| Formula | Space group | System | Theory | Remark | Result | expt. |
|---|---|---|---|---|---|---|
| Al₂CdO₆Si | No. 164 | - | LDA | - | calculated VBM–CBM gap 0.42 eV | - |
| TaNb3Co8 | P3m1 | no spin | r²SCAN | doubtful: it includes the strain energy of another functional's geometry | total energy with respect to the ferromagnetically initialised solution 74.08 meV per Co atom | - |
| MoO₁₂W₃ | No. 25 | - | PBE | - | calculated smallest direct gap 0.282 eV | - |
| Co₂Zr | No. 227 | - | PBEsol | - | Fermi-level density of states 1.274 states/eV per atom | - |
| As₂CMn₄ | No. 189 | - | PBE | - | volume 12.2 Å^3/atom | - |
| AsIn | - | ε_[001] = +2%, uniaxial | r²SCAN | - | volume 28.7 Å^3/atom | unstrained AsIn (F-43m): volume = 27.79 Å³/atom (diffraction) |
| 3C-CSi | - | - | PBE | doubtful: it includes the strain energy of another functional's geometry | formation enthalpy -0.27 eV atom⁻¹ | formation enthalpy = -62.7 kJ/mol (3C, 298 K) |
| Au8O3S | P-42m | - | PBE | doubtful: it includes the strain energy of another functional's geometry | formation enthalpy 0.09 eV atom⁻¹ | - |
| Al₆TiW | No. 123 | - | PBEsol | - | volumetric mass density 5.412 g/cm^3; mean nearest-neighbour distance 2.682 Å; a-axis length 3.793 Å; lattice constant c 8.395 Å; average distance from the Ti site to its 12 nearest neighbors 2.777 Å | - |
| HfN₂Zr | No. 5 | - | SevenNet-l3i5 (machine-learned potential) | - | formation enthalpy -1.76 eV atom⁻¹ | - |
| Al₂C₃Ti₅ | No. 166 | +2% biaxial strain parallel to (0001) | LDA | - | relative change in the (0001) interplanar spacing -0.964 % | - |
| BiCo₂CuO₄ | No. 12 | - | MACE-MPA-0 (machine-learned potential) | - | volume 12.2 Å^3/atom | - |
| Cl₁₂Cs₄GeTi | No. 166 | - | HSE06 | - | calculated VBM–CBM gap 3.67 eV | - |
| PdAuBi8 | C222 | -3% biaxial strain in the (100) plane | PET-OMat-S (machine-learned potential) | - | volume 28.7 Å^3/atom | - |
| Ag₃GeLa₃Si₂ | No. 174 | -0.5% biaxial strain parallel to (0001) | r²SCAN | - | a-axis length 7.349 Å; lattice constant c 4.413 Å; volumetric mass density 6.993 g/cm^3; mean nearest-neighbour distance 2.898 Å; shortest Si–neighbor distance in the first coordination shell 2.808 Å; longest center-to-vertex distance in the Si coordination polyhedron 3.123 Å | - |
| AlGaNSb | No. 25 | - | PBEsol | - | formation enthalpy -0.17 eV atom⁻¹ | - |